Task: estimate the HSE result for BeZn4S4Te in R3m, no. 160 ([11-20] axis strained uniaxially by -1.2%) (remark: without LO-TO splitting).
Answer: highest optical phonon frequency at Γ 601 cm-1

Task: estimate the Stillinger-Weber (force field) result for Cd4Zn3S5Te2 in R3m, no. 160 (at 3 GPa) (remark: without LO-TO splitting).
Answer: highest optical phonon frequency at Γ 457 cm-1

Experiment gives Be3N2 (Ia-3) a band gap of 3.8 eV (film, ellipsometry).
Task: estimate the DD-RSH-CAM result for hexagonal Be3N2.
Answer: calculated min. direct gap 7.182 eV

Q: What does rev-vdW-DF2 give for CoPt2Ni2 in I4mm, no. 107?
A: The magnetization M is 0.73 μ_B/atom.

Q: What does HSE give for RuCuZn2 in P4/mmm, no. 123?
A: The elastic Debye temperature θD is 409.7 K.

Q: What does r²SCAN give for PdSnF6 in R-3, no. 148 (remark: without LO-TO splitting)?
A: The highest optical phonon frequency at Γ is 552 cm-1.

Q: What does r²SCANh give for ordered Cd0.8Zn0.2Se0.2Te0.8 in R3m, no. 160?
A: The calculated electronic band gap is 1.39 eV.

Q: What does GGA-PBEsol give for Y2Sc2GaN5 in Immm, no. 71?
A: The electron effective mass is 0.29 m₀.

Task: estimate the HISS result for TiMg in P4/nmm, no. 129.
Answer: calculated electronic band gap 0.00 eV

Q: What does LDA give for ordered In0.5Ga0.5Se0.75Te0.25 in Cm, no. 8 (+2% biaxial (100) strain at constant perpendicular cell length)?
A: The energy relative to the unstrained structure is 6.693 meV atom⁻¹ and the mean in-plane stress (negative in compression) is 1.873 GPa.

Q: What does GGA-PBEsol give for ordered Cs3AuI1.5Br0.5 in C2, no. 5?
A: The arithmetic mean of the Voigt and Reuss shear moduli is 4.64 GPa, the Hill Young's modulus EH is 12.07 GPa, the max. Γ phonon freq. (computed cell) is 79.02 cm-1, the alloy formation enthalpy from the Immm parent compounds Cs3AuI2 and Cs3AuBr2 is 2.182 meV atom⁻¹, the VRH Poisson's ratio is 0.300 and the longitudinal wave velocity of the polycrystalline aggregate is 1.899 km/s.

Q: What does HSE give for YAlF6 in Fm-3m, no. 225 (+3% (001) biaxial strain)?
A: The calculated electronic band gap is 9.22 eV.

Measurements on BNbO4 (I41/amd) find a volume of 8.81 Å³/atom (diffraction).
Q: What does r²SCAN give for BNbO4 in F-43m, no. 216?
A: The V/N is 18.3 A^3/atom.

Q: What does r²SCAN give for Zr2Cd in P6_3/mmc, no. 194 (in the unit cell of Zr2In)?
A: The c-axis resistivity scaling figure of merit (ρ0λ) is 7.946 10⁻¹⁶ Ω m².

Task: estimate the r²SCAN result for ordered LiTlS0.5Te1.5 in C2, no. 5.
Answer: lowest zone-center optical phonon frequency (negative if imaginary) 39.47 cm-1

Q: What does r²SCAN give for Sn2Si2Ge in Cm?
A: The ΔHf is 0.10 eV per atom.